Computed values

- orthorhombic ZrPdP [#62]: r²SCAN total solar absorptance of a smooth, flat surface 50 %, plasmonic quality factor −ε1/ε2 at 633 nm 0.00, R(633 nm) 50 %, luminous transmittance in daylight (10 nm film) 22 %, polarization-dependent reflectance difference (633 nm) 3 points, median-to-maximum ratio of the plasma frequencies along the three principal axes 0.91
- orthorhombic NaCaC₂ [#44]: r²SCAN net magnetic moment μ 0.00 Bohr magnetons per atom
- hexagonal ScAuSi [#187]: r²SCAN root-mean-square Fermi speed ⟨v_F²⟩^(1/2) 3.86 10⁵ m/s
- BiBrF2 [R3m]: vdW-DF-cx net magnetic moment μ 0.00 Bohr magnetons per atom
- trigonal NaSnAsTe [#156]: r²SCAN net magnetic moment μ 0.00 Bohr magnetons per atom
- orthorhombic BaCuScS₃ [#63]: HSE calculated band-gap energy 1.77 eV; vs lab value: optical gap 2.06 eV (at an unstated temperature, by diffuse reflectance, on a powder)
- tetragonal BaAgO₂ [#131]: r²SCAN ρ 6.58 g/cc, cohesive energy per atom 4.22 eV per atom, electronic DOS g(EF) 0.096 per eV per atom
- Na2SiH6 [P-3m1]: HSE calculated direct gap Eg^dir 2.52 eV